Compound  Space group  Case  Theory  Remark  Result  lab value
Ni2Co2SiGe  P3m1, #156  -  SCAN  doubtful: it includes the strain energy of another functional's geometry  heat of formation -0.28 eV/atom  -
Au2PdPt  P2/m, #10  -0.75% uniaxial strain along [100]  GGA-PBEsol  -  cell parameter a 4.840 Å; b lattice parameter 2.826 Å; cell parameter along the c axis 13.84 Å; ρ 18.30 g/cm3; avg. NN distance r_NN 2.801 Å; minimum first-shell distance around Pd 2.800 Å  -
BaSrHf2O6  P4/mmm  at 4.5 GPa  optB88-vdW  -  electron band mass 0.48 m_0  -
Fe4O5  Cmcm, #63  -  MACE-MPA-0 (machine-learned potential)  -  volume per atom 10.7 Å3/atom  volume = 9.94 Å³/atom (diffraction)
molybdenum phosphide  P-6m2, #187  -3% uniaxial strain along [11-20], other dimensions held  GGA-PBEsol  -  D(E) averaged from about 0.2 eV below to about 0.2 eV above E_F 0.358 states/eV per atom; mean Fermi speed 6.650 10⁵ m/s; E_strain 15.22 meV atom⁻¹; uniaxial stress (tension positive) -12.01 GPa  -
LT-PtTiGe  -  +2.4% uniaxial strain along [001], other dimensions held  GGA-PBE  without LO-TO splitting  highest phonon wavenumber at q = 0 (without LO–TO splitting) 226 cm⁻¹  -
layered hexagonal AlN  P63/mmc  -  r²SCAN  -  heat of formation -1.58 eV/atom  AlN (P63mc): formation enthalpy = -76.1 kcal/mol (298 K, dissociation pressure)
BiAsSTe2  R3m  -  MACE-MPA-0+D3(BJ) (machine-learned potential)  -  polycrystalline shear modulus in the Voigt-Reuss-Hill approximation 12.58 GPa; polycrystalline Young's modulus (Hill) 30.34 GPa; stiffness matrix element C11 63.04 GPa; stiffness matrix element C12 17.14 GPa; stiffness matrix element C13 8.64 GPa; stiffness matrix element C33 11.71 GPa  -